CsLaP4O12 (P21) was studied in r²SCAN+rVV10, where its formation energy equals -2.70 eV per atom.
Experiment gives Pb3 Zr5 (P63/mcm) a formation enthalpy of -404.8 kJ/mol (high-temperature direct synthesis calorimetry). Within r²SCANh, Pb3 Zr5 (P63/mcm) is found to have a formation energy of -0.42 eV per atom.
Within vdW-DF3-opt2, Cs3 Cu2 I5 (Pnma) is found to have a formation energy of -1.03 eV per atom.
Experimentally, Cu2NiSn (alloy, Fm-3m) has a formation enthalpy of -0.1461 eV/atom (298 K, tin solution drop calorimetry). L21 Cu2NiSn was studied in r²SCAN+rVV10, where its formation energy equals 0.05 eV per atom.